First-principles data

## CsFeO2 (space group Ima2)
r2SCAN+U results
volume: 18.8 Å³/atom

## V₂MnN₃ (space group R3̄m, no. 166)
DFT (PBE) results
volume: 8.5 Å³/atom

## Be₁₃Cu₂Sc₃ (space group P6/mmm, no. 191)
DFT (PBE) results
volume: 10.9 Å³/atom

## PbV₂O₆ (lead(II) metavanadate) (space group C2/m, no. 12)
r2SCAN+rVV10 results
volume: 14.5 Å³/atom

## Mg(O₂)₂ (magnesium superoxide) (space group Pna2₁, no. 33)
r2SCAN+rVV10 results
volume: 12.6 Å³/atom

## Na3NiO4 (space group Pmn21)
r2SCAN meta-GGA results
volume: 14.9 Å³/atom

## spinel cadmium aluminum sulfide
DFT (PBE) results
volume: 19.9 Å³/atom
experiment: CdAl2S4 (I-4): volume = 22.82 Å³/atom (diffraction)

## OsMn (space group I4₁/amd, no. 141)
r2SCAN meta-GGA results
volume: 13.4 Å³/atom

## CsNiCrBr6 (space group F-43m)
DFT (PBE) results
volume: 30.6 Å³/atom

## NiRhZn2 (space group Fm-3m)
r2SCAN meta-GGA results
volume: 12.5 Å³/atom

## Ta₂BiLuO₈ (space group C2, no. 5)
r2SCAN meta-GGA results
volume: 12.5 Å³/atom

## AgLu₂ (space group I4/mmm, no. 139)
r2SCAN meta-GGA results
volume: 24.7 Å³/atom

## Pm₆O₁₀ (space group C2/m, no. 12)
r2SCAN meta-GGA results
volume: 15.0 Å³/atom

## VO₂ (vanadium(IV) oxide) (space group Cm, no. 8)
r2SCAN+U results
volume: 9.8 Å³/atom
experiment: VO2 (P21/c): volume = 9.79 Å³/atom (diffraction)

## Sn₂CsO₃F₃ (space group F222, no. 22)
r2SCAN meta-GGA results
volume: 16.9 Å³/atom

## TlCo2SbO6 (space group R-3), no spin
r2SCAN+rVV10 results
volume: 13.2 Å³/atom